{"compound": "Rb₂ScO₆Cl", "space_group": "Fm3̄m", "method": "MACE-MPA-0 (machine-learned potential)", "remark": "without LO-TO splitting", "top optical phonon [cm-1]": 494}
{"compound": "KAgZn3O4", "space_group": "Cm", "system": "+2.4% biaxial strain in the (010) plane, other dimensions held", "method": "DD-r²SCANH", "calculated smallest direct gap [eV]": 2.279}
{"compound": "molybdenum aluminum oxide (MoAlO₄)", "space_group": "Cmmm", "method": "PET-OMat-S (machine-learned potential)", "remark": "doubtful: it relaxed to a cell whose proportions differ from the given one's by over 8%", "bulk modulus [GPa]": 212}
{"compound": "Hf₂WGa₃ intermetallic", "space_group": "R3̄m", "method": "HSE06", "lowest optical phonon at the zone centre (negative if imaginary) [cm⁻¹]": 76.83}
{"compound": "BaCdS₂O₈", "space_group": "R3̄", "method": "r²SCAN+D4", "calculated smallest direct gap [eV]": 5.541}
{"compound": "scandium titanium nitride (ScTi₂N₃)", "space_group": "P3̄m1", "method": "SOGGA", "density of states within about 0.2 eV of the Fermi level [states/eV per atom]": 0.318}
{"compound": "AlGeTe₂", "space_group": "R3̄m", "method": "r²SCAN", "density of states within about 0.2 eV of the Fermi level [states/eV per atom]": 0.317, "mean Fermi velocity [10⁵ m/s]": 8.243}
{"compound": "strontium zinc gallium germanide (SrZn₂GaGe)", "space_group": "I4mm", "method": "LAK", "volume [Å³/atom]": 21}
{"compound": "L12 Ni₃Co", "system": "(001) biaxial strain, ε∥ = +2.4%, ε⊥ = 0", "method": "SOGGA", "density of states within about 0.2 eV of the Fermi level [states/eV per atom]": 1.596, "mean Fermi velocity [10⁵ m/s]": 2.099, "spin polarisation near the Fermi level [%]": -80.05, "largest spin moment on one atom [μB]": 1.719, "energy relative to the unstrained cell [meV/atom]": 17.85, "mean in-plane stress, positive in tension [GPa]": 10.97, "lab value": "unstrained Ni3Co (alloy, Fm-3m): ordered moment = 1.9 μB (for Co, neutron diffuse scattering)"}
{"compound": "lithium copper scandium sulfide (LiCuSc₂S₄)", "space_group": "I4̄2m", "method": "GGA-PBEsol", "elastic constant C33 [GPa]": 60.25, "elastic constant C44 [GPa]": 14.42, "Poisson's ratio (Hill average)": 0.403, "longitudinal speed of sound in a polycrystal [km/s]": 5.028, "transverse speed of sound in a polycrystal [km/s]": 2.030, "elastic Debye temperature [K]": 247.4}
{"compound": "AlB2-type vanadium diboride", "system": "+1.5% [0001] uniaxial strain", "method": "N12", "remark": "without LO-TO splitting", "top optical phonon [cm-1]": 934}
{"compound": "In₂Al₂N₃As", "space_group": "Pm", "method": "LDA", "density of states within about 0.4 eV of the Fermi level [states/eV per atom]": 0.117}